r²SCAN predicts that Ti2Pd2GeSi (R3m) has a ΔEf of -0.7 eV atom⁻¹.

N12-SX predicts that Ba2SrZr3O9 (P6_3/mmc) (remark: doubtful: it includes the strain energy of another functional's geometry) has a mixing energy relative to BaZrO3 and SrZrO3 in the P63/mmc structure of 7.466 meV per atom.

HSE06+D3(BJ) predicts that Ga4TeSe2S (Pm) has a calculated VBM–CBM gap of 1.4 eV.

r2SCAN+rVV10 gives FePtF6 (R-3) a V/N of 12 Å^3/atom.

HISS predicts that A15 Mo3Al has an electronic density of states near the Fermi level (within about 0.2 eV) of 0.354 states/eV per atom.

r²SCAN predicts that YZn2Ga2 (I4/mmm) (at 3 GPa) has a softest optical mode frequency at q = 0 (negative if unstable) of 82.05 cm^-1.

r2SCAN+rVV10 gives Pb5S4Se (I4/mmm) a ΔEf of -0.7 eV atom⁻¹.

vdW-DF3-opt2 gives AlCo6P4 (P-6m2) an electronic density of states near the Fermi level (within about 0.4 eV) of 0.602 states/eV per atom.

PET-MAD-S 1.6+D3(BJ) (machine-learned potential) gives BeNbOsGa (F-43m) a V/N of 14 Å^3/atom.

PBEsol predicts that Sr3Sc4O9 (R-3m) has a calculated VBM–CBM gap of 2.7 eV.

r2SCAN+SOC gives Zr2CuAs4 (P-4m2) (+1.5% biaxial strain in the (001) plane) a V/N of 19 Å^3/atom.

PBEsol gives Fr2BaSrF6 (Fm-3m) (remark: doubtful: the cell and its end members may not have kept one structure) a mixing energy relative to FrSrF3 and FrBaF3 in the Pm-3m structure of -1.014 meV per atom.

r2SCAN+SOC predicts that WTiN (P2/m) has a ΔEf of -0.8 eV atom⁻¹.

vdW-DF2 gives BaSrSi (F-43m) a softest optical mode frequency at q = 0 (negative if unstable) of 94.83 cm^-1.

r²SCAN gives Ta4AlW5 (P4/mmm) (-0.5% biaxial strain in the (001) plane) (remark: without LO-TO splitting) a maximum zone-center phonon frequency (no LO-TO splitting) of 354 cm^-1.

SevenNet-0 (machine-learned potential) gives MgZrCuAg (F-43m) a G_Hill of 24.22 GPa, a Young's modulus E in the Hill approximation of 66.63 GPa, an elastic modulus C11 of 107.1 GPa, an elastic modulus C12 of 80.24 GPa, an elastic modulus C44 of 35.94 GPa and a ν_VRH of 0.376.

HSE06 gives W2IrPt (Cmmm) (remark: doubtful: it includes the strain energy of another functional's geometry) a ΔEf of -0.3 eV atom⁻¹.

optB88-vdW gives TiAgCuSn (F-43m) (remark: without LO-TO splitting) a maximum zone-center phonon frequency (no LO-TO splitting) of 168 cm^-1.

HSE06 gives stannite copper cobalt tin sulfide (remark: not the ground state) a net spin moment of 0.4 μB/atom.

r²SCAN gives Hf2Mo (Cmcm) an electronic density of states near the Fermi level (within about 0.2 eV) of 1.042 states/eV per atom.

r²SCAN predicts that Sn2Ge5Si (P3m1) (remark: without LO-TO splitting) has a maximum zone-center phonon frequency (no LO-TO splitting) of 379 cm^-1.

PET-MAD-S 1.6 (machine-learned potential) predicts that CsRbSr2As2 (P4mm) has an elastic modulus C44 of 1.59 GPa, a ν_VRH of 0.355, a polycrystalline longitudinal sound velocity of 2.693 km s⁻¹, a transverse wave speed cT in a polycrystalline solid of 1.278 km s⁻¹ and a θD^el of 124.7 K.

MS-PBEl predicts that TiRu2RhAl2 (P2/m) has a V/N of 14 Å^3/atom.

PBEsol gives LuS2 (C2/m) a V/N of 21 Å^3/atom.

SevenNet-l3i5 (machine-learned potential) gives barium metatantalate (P-31m) (-1.5% biaxial strain in the (11-20) plane) a ΔE vs. the undeformed cell of 3.108 meV per atom and an average in-plane stress (σxx + σyy)/2 (tensile > 0) of -2.066 GPa.

PET-OMat-S (machine-learned potential) gives RuCu2Ag (F-43m) a softest optical mode frequency at q = 0 (negative if unstable) of 138.3 cm^-1.

r2SCAN+D3(BJ) gives KNaHOCl (Pm) an electron effective mass of 0.46 mₑ.

PBEsol predicts that Sr2TiAlO6 (Fm-3m) has a bulk modulus B0 of 173 GPa.

SOGGA predicts that HfZr2 (P6/mmm) has a V/N of 22 Å^3/atom.

r²SCAN gives velikite (Cu2HgSnS4) a softest optical mode frequency at q = 0 (negative if unstable) of 44.49 cm^-1.

LDA predicts that AlGa3P3As (Pm) has a ΔEf of -0.4 eV atom⁻¹.

LDA gives tantalum disilicide (Cmcm) a V/N of 14 Å^3/atom. Experimentally, TaSi2 (P6422) has a volume of 14.47 Å³/atom (diffraction).